Simulation summary

Q: What does r2SCAN give for Nb2FeAl3 (Cmcm)?
A: The mean formation energy of a set of vacancies is 2.48 eV.

Q: What does r2SCAN give for YIr$_{3}$ (Pbcm)?
A: The volume is 17.5 A^3/atom.

Task: estimate the r2SCAN result for MgSc$_{2}$O$_{4}$ (Cmcm).
Answer: ρ$_{calc}$ 3.89 g/cm^3, decomposition energy ΔE$_{d}$ (compound minus competing phases) 135 meV per atom and cohesive energy (E$_{coh}$) 6.48 eV per atom

Task: estimate the r2SCAN+rVV10 result for NaBiTiO$_{4}$ (Pbcm).
Answer: volume 13.4 A^3/atom

Q: What does HSE06 give for Cu(NH3)2Br (C2/c)?
A: The computed E$_{g}$ is 3.50 eV.

Task: estimate the r2SCAN result for Ti$_{9}$Ga$_{4}$B$_{12}$ (P-6m2).
Answer: magnetization M 0.00 μB per atom

Task: estimate the r2SCAN+rVV10 result for a (011) slab of ZnAl$_{2}$Te$_{2}$Se$_{2}$ (C2).
Answer: γ$_{surf}$ 0.63 J m-2

Q: What does HSE06 give for PbCu$_{2}$S$_{3}$ (Cc)?
A: The volume is 21.1 A^3/atom.

Task: estimate the r2SCAN+rVV10 result for SrDy3Si4 (Pmmn).
Answer: ρ$_{calc}$ 6.30 g/cm^3, decomposition energy ΔE$_{d}$ (compound minus competing phases) 28 meV per atom and N(E$_{F}$) 0.44 per eV per atom

Task: estimate the an optimally tuned hybrid (PBE-based, with a spin-orbit correction) result for Cs$_{2}$Zn$_{3}$S$_{4}$ (Ibam).
Answer: computed E$_{g}$^dir − E$_{g}$ (optimally tuned hybrid) 0.00 eV

Task: estimate the HSE06 result for Ca3GeO5 (P4/ncc).
Answer: computed E$_{g}$ 4.91 eV

Task: estimate the r2SCAN result for Ba$_{2}$Sc$_{8}$Ir$_{5}$Cu$_{3}$ (I4/mmm).
Answer: K$_{0}$ 28 GPa

Task: estimate the r2SCAN+rVV10 result for a (321) slab of Ca$_{3}$Pd$_{12}$Ag (Im-3m).
Answer: γ$_{surf}$ 1.62 J m-2

Task: estimate the HSE06 result for LiCaSb (Pnma).
Answer: computed E$_{g}$ 1.17 eV

Q: What does r2SCAN give for Hf3Ta2W2B6C4 (P-6m2)?
A: The ρ$_{calc}$ is 13.10 g/cm^3, the decomposition energy ΔE$_{d}$ (compound minus competing phases) is 146 meV per atom, the cohesive energy (E$_{coh}$) is 7.60 eV per atom and the N(E$_{F}$) is 0.30 per eV per atom.

Q: What does r2SCAN+rVV10 give for LaIr$_{4}$Sn$_{3}$Sb$_{9}$ (R3)?
A: The magnetization M is 0.00 μB per atom.

Task: estimate the r2SCAN+rVV10 result for ZrS2 (Fd-3m).
Answer: K$_{0}$ 46 GPa
Measurements on ZrS2 (P-3m1) find a bulk modulus of 32.7 GPa (powder, synchrotron XRD without pressure medium).

Q: What does r2SCAN give for anticotunnite Li$_{2}$O?
A: The magnetization M is 0.00 μB per atom.

Task: estimate the the study of doping limits (r2SCAN+rVV10, against HSE06's band edges) result for Ba$_{2}$ThTe$_{4}$ (I-42d).
Answer: E$_{F}$ − E$_{V}$ at the p-type doping limit 0.50 eV and n-type doping limit (E$_{CBM}$ − E$_{F}$) 0.47 eV

Task: estimate the HSE06 result for Ba$_{3}$MgSi$_{2}$O$_{8}$ (P-3m1).
Answer: computed E$_{g}$ 6.57 eV

Task: estimate the r2SCANh result for CaLa$_{7}$Ta$_{7}$SeO$_{32}$ (P1).
Answer: ΔE$_{f}$ -3.29 eV per atom

Task: estimate the r2SCAN+D4 result for CuC$_{2}$NH$_{2}$Br (P-1).
Answer: ΔE$_{f}$ -0.10 eV per atom

Task: estimate the HSE06 result for CaTi2O4-type MgAl$_{2}$O$_{4}$.
Answer: computed direct gap E$_{g}$^dir 7.18 eV, ρ$_{calc}$ 3.98 g/cm^3 and decomposition energy ΔE$_{d}$ (compound minus competing phases) 107 meV per atom
Measurements on MgAl2O4 (spinel, Fd-3m) find a density of 3.6 g/cm³ (296 K).

Task: estimate the r2SCAN result for La$_{4}$GeSe$_{3}$ (I4/mmm).
Answer: ΔE$_{f}$ -2.02 eV per atom